First-principles data

Q: What does r²SCAN+U give for calcium tin vanadium fluoride (CaSnVF$_6$) (space group P$\bar{3}$1c, trigonal)?
A: The volume is 15.5 Å³ per atom.

Q: What does r2SCAN give for CaTi2Pt2 (space group I4/mmm)?
A: The volume is 20.1 Å³ per atom.

Q: What does r2SCAN give for CaRh4Zn8 (space group I4/mmm)?
A: The volume is 15.4 Å³ per atom.

Task: estimate the r²SCAN+rVV10 result for C6H8ClNO2 (space group P-1).
Answer: volume 9.1 Å³ per atom
Measurements on it find a volume of 9.67 Å³/atom (200 K, diffraction).

Task: estimate the r2SCAN result for GeMoPt$_2$Si$_2$ (space group Pmc2$_1$, orthorhombic).
Answer: volume 15.2 Å³ per atom

Task: estimate the r²SCAN+rVV10 result for cesium indium iodide (CsIn$_2$I$_3$) (space group C2/c, monoclinic).
Answer: volume 46.0 Å³ per atom

Q: What does r2SCAN give for CuAu$_5$ intermetallic (space group P4/mmm, tetragonal)?
A: The volume is 16.5 Å³ per atom.

Q: What does r²SCAN+rVV10 give for Cs3Tb2DyTe6 (space group C2/m)?
A: The volume is 38.9 Å³ per atom.

Task: estimate the r2SCAN result for La2N6PuSr3 (space group C2/m).
Answer: volume 17.6 Å³ per atom

Task: estimate the r2SCAN result for TaWMo2 (space group Imm2).
Answer: volume 16.2 Å³ per atom

Q: What does r²SCAN+U give for calcium chromium hafnium oxide (CaCr$_2$HfO$_6$) (space group R3, rhombohedral)?
A: The volume is 11.1 Å³ per atom.

Task: estimate the r2SCAN result for Mg$_2$Ag intermetallic (space group Fd$\bar{3}$m, cubic).
Answer: volume 19.8 Å³ per atom